Q: What does HSE06 give for lanthanum hexaboride (Pm-3m, cubic)?
A: The bulk elastic modulus is 183 GPa.
Measurements on LaB6 (Pm-3m) find a bulk modulus of 173 GPa (CaB6 type).

Task: estimate the r2SCAN+D4 result for Bi2PbS4 (Pnma, orthorhombic).
Answer: bulk elastic modulus 28 GPa
As measured, it has a bulk modulus of 51 GPa (galenobismutite, single crystal, third-order Birch-Murnaghan fit to 20.9 GPa, X-ray diffraction under pressure).

Q: What does PBE give for L12 FeNi3 (Pm-3m, cubic)?
A: The bulk elastic modulus is 196 GPa.

Task: estimate the PBE result for zinc-blende mercury selenide.
Answer: bulk elastic modulus 42 GPa
Measurements on it find a bulk modulus of 48.3 GPa.

Q: What does AM05, Reuss's bound, as under hydrostatic pressure give for BaV2O6·H2O (P2_12_12_1, orthorhombic)?
A: The bulk elastic modulus is 22 GPa.

Q: What does LDA give for dimorphite (tetraarsenic trisulfide)?
A: The bulk elastic modulus is 15 GPa.
As measured, it has a bulk modulus of 17 GPa (dimorphite, static compression).

Task: estimate the HSE06 result for pyrite-type NiS2 (Pa-3).
Answer: bulk elastic modulus 88 GPa
Measurements on it find a bulk modulus of 109 GPa (vaesite, isothermal, linear P-V fit to 4 GPa, static compression).

Q: What does RPBE give for Fe7C3 (Pnma)?
A: The bulk elastic modulus is 221 GPa.
In experiments on Fe7C3 (phase not stated), the bulk modulus is 186 GPa (300 K, ferromagnetic, powder X-ray diffraction).

Q: What does r2SCAN0 give for CrOCl (Pmmn)?
A: The bulk elastic modulus is 38 GPa.
Measurements on it find a bulk modulus of 29 GPa (orthorhombic FeOCl-type layered ambient phase, single crystal, single-crystal x-ray diffraction in diamond anvil cell).

Task: estimate the vdW-DF2 result for cubic magnesium stannide.
Answer: bulk elastic modulus 33 GPa
When it is measured, the bulk modulus is 41 GPa.

Q: What does PET-MAD, Reuss's bound at 300 K, on a structure that the potential relaxed and DFT didn't give for cubic gallium arsenide?
A: The bulk elastic modulus is 61 GPa.
As measured, GaAs (F-43m) has a bulk modulus of 76 GPa (polycrystal, 298 K).

Task: estimate the PBEsol result for goslarite (ZnSO4·7H2O).
Answer: bulk elastic modulus 29 GPa

Q: What does LDA give for zirconium tin carbide MAX phase?
A: The bulk elastic modulus is 147 GPa.

Q: What does revTPSS give for triclinic copper tungstate?
A: The bulk elastic modulus is 104 GPa.
In experiments on it, the bulk modulus is 139 GPa.

Q: What does AM05 give for β-gallium(III) oxide (C2/m, monoclinic)?
A: The bulk elastic modulus is 165 GPa.
Experiment gives Ga2O3 (C2/m) a bulk modulus of 185 GPa (β, 298 K, Voigt average of measured single-crystal stiffnesses).

Q: What does vdW-DF2 give for α-scandium?
A: The bulk elastic modulus is 54 GPa.
When Sc (P63/mmc) is measured, the bulk modulus is 56.6 GPa (hexagonal).